At the PET-OMat-S (machine-learned potential) level, InAl₂P₂Sb (Cm, monoclinic) shows a formation energy of -0.34 eV per atom.
According to DFT (PBEsol), a neutral V_In center (site 4 of 5) in In₅Al₃PSb₇ (Pm, monoclinic) (32-atom cell, μ_i = μ_i(pure element)) (remark: doubtful) has a formation energy of 2.39 eV.
According to PET-OMAD-S (machine-learned potential), ScAu₂AgGa₂(11-20) (P-3m1, trigonal) (6.7 Å thick film) has a surface energy of 1.14 J/m².
At the DFT (r2SCAN) level, Na₃LiRu₄O₈ (C2/m, monoclinic) shows a mean distance from Li to its 6 nearest neighbours of 2.064 Å and a mean distance from Na to its 6 nearest neighbours of 2.176 Å.
At the PET-OMAD-S (machine-learned potential) level, CsLiHgSe₂ (I-4m2, tetragonal) shows a shear modulus (Hill average) of 13.47 GPa, a Young's modulus (Hill average) of 33.93 GPa, an elastic constant C11 of 50.65 GPa, an elastic constant C12 of 10.36 GPa, an elastic constant C13 of 15.02 GPa and an elastic constant C33 of 31.98 GPa.
At the DFT (r2SCAN) level, Mg₄ZnSTe₂Se₂ (P1, triclinic) shows a mean distance from Te to its 4 nearest neighbours of 2.753 Å.
According to DFT (r2SCAN), Sc₃Te (Cmcm, orthorhombic) has a calculated band gap of 0.00 eV.
At the DFT (r2SCAN) level, the (110) surface of TaW4Ir5 (P4/mmm) (7.8 Å film) shows a work function of 4.82 eV.
At the r2SCAN+rVV10 level, Zn substituting for Cu (site 2 of 3) in Ag3Cu3P2S8 (P1) (1 in 6) (remark: doubtful: it includes the strain energy of another functional's geometry) shows a substitution energy of 0.39 eV.
At the SevenNet-0 (machine-learned potential) level, a F_O center (6-fold site) in Cs₂CaCd₂O₄ (C2/m, monoclinic) (substitution level 1/12) shows a substitution energy of -1.92 eV.
At the DFT (r2SCAN) level, Co₂AgAl₄(11-20) (R-3m, rhombohedral) (5.6 Å thick film) shows a calculated band gap of 0.00 eV.
At the DFT (r2SCAN) level, a neutral Sn-on-Ag antisite in AgSnBi (F-43m) (24-atom cell, from the pure elements) shows a formation energy of 0.40 eV.
At the SCAN+rVV10 level, Cr₅Ge₃C (P6₃/mcm, hexagonal) shows a density of states within about 0.4 eV of the Fermi level of 0.655 states/eV per atom, a spin polarisation near the Fermi level of 10.14 % and a largest spin moment on one atom of 2.054 μB.
When KBe2BO3F2 (R32) is measured, the optical gap is 8.43 eV (UV absorption edge). According to HSE06@PBE, KBe₂BO₃F₂ (R32, rhombohedral) has a calculated widest gap near the Fermi level of 8.164 eV and a calculated gap between filled and empty levels of 8.164 eV.
According to hybrid DFT (HSE06), the (11-20) surface of Co2NiCu (R3m) (4.9 Å film) has a calculated band gap of 0.00 eV.
According to r2SCAN+D3(BJ), NbMo2Se4Te2 (Cm) has a mean spacing of the layers of 6.624 Å.
As measured, undoped TeO3 (VF3-type rhombohedral (phase I, beta-TeO3), R-3c) has a band gap of 3.25 eV (powder). At the hybrid DFT (HSE06) level, Lu substituting for Te in TeO3 (R-3c) (25% Lu) shows a calculated widest gap near the Fermi level of 0.924 eV, a calculated gap between filled and empty levels of 0.000 eV, a net spin moment of the cell of 3 μB and a largest spin moment on one atom of 0.443 μB.
According to DFT (r2SCAN), Ta₂AlC(11-20) (R3m, rhombohedral) (6.1 Å thick film) has a work function of 3.77 eV.
At the HSE12s level, TaW₂Mo₄(010) (Cm, monoclinic) (7.9 Å thick film) shows a calculated band gap of 0.00 eV.
According to DFT (r2SCAN), BaSr₃Sn₂O₈ (Cm, monoclinic) has a mean electron effective mass of 0.39 electron masses.
At the WC level, In₃Al₃PAs₅ (P1, triclinic) shows a calculated widest gap near the Fermi level of 0.653 eV and a calculated gap between filled and empty levels of 0.653 eV.
At the hybrid DFT (HSE06) level, Cd₃S₂Se (Fdd2, orthorhombic) shows a calculated band gap of 1.85 eV.
According to hybrid DFT (HSE06), Gd₂SCl₄(001) (C2/c, monoclinic) (6.8 Å thick film) has a largest spin moment on one atom of 7.007 μB.
According to DFT (PBEsol), Na₂Fe₂OSe₂(100) (I4/mmm, tetragonal) (8.0 Å thick film) has a surface energy of 0.55 J/m².
At the DFT (PBEsol) level, a neutral V_Cl center (site 2 of 2) in KYIn₂Cl₆ (R3, rhombohedral) (30-atom cell, μ_i = μ_i(pure element)) shows a formation energy of 3.68 eV.
According to DFT (r2SCAN), Au₁₃Ag₃ (Amm2, orthorhombic) has a density of states within about 0.4 eV of the Fermi level of 0.266 states/eV per atom.
At the r2SCAN+D3(BJ) level, Mg₃SnSe₄(100) (I-42m, tetragonal) (6.1 Å thick film) shows an ionization potential of 5.46 eV.
At the DFT (PBEsol) level, a Ga_Sn center in Cd₃ZnSn₂O₈ (Imm2, orthorhombic) (substitution level 1/4) shows a net spin moment of the cell of 1 μB and a largest spin moment on one atom of 0.148 μB.
At the MACE-MPA-0 (machine-learned potential) level, Ru₄FeAl₅ (P4/mmm, tetragonal) shows a lowest optical phonon at the zone centre (negative if imaginary) of 77.73 cm⁻¹.
At the DFT (r2SCAN) level, BaPt₂Cu₃ (P6/mmm, hexagonal) shows a calculated band gap of 0.00 eV.
At the HSEsol level, Ir₈Cu(110) (I4/mmm, tetragonal) (22.9 Å thick film) shows a density of states within about 0.2 eV of the Fermi level of 0.814 states/eV per atom.
According to DFT (PBEsol), a (100) film of Ba2Cu2O3 (about 13 Å thick (on the ordered crystal's own axes), with Ca for the outermost Ba) has an electron affinity of 2.53 eV.